Computed values

crystal	space group	case	experimental value	method	atomic volume [Å³/atom]
trigonal SnSi₂C₃	P3m1	-	-	SevenNet-l3i5 (machine-learned potential)	12.7
PbSb2O6	P-31m	-	volume = 14.54 Å³/atom (diffraction)	DFT-PBE	15.3
InB2Sb3	P3m1	at 1.5 GPa	-	DFT-PBEsol	21.9
trigonal Hf₂TiO₆	P3̄m1	external pressure of 15 GPa	-	DFT-PBEsol	9.7
trigonal Zr₄S₅SeTe₂	P3m1	external pressure of 2 GPa	-	PBE+D3(BJ)	22.6
B2 CoAl	Pm-3m	+1.5% uniaxial strain along [001]	-	DFT-PBEsol	11.3
monoclinic YScIn₂N₄	Pm	-	-	DFT-PBEsol	12.7
orthorhombic Hf₂WTaO₈	Cmmm	-	-	DFT (LDA)	11.7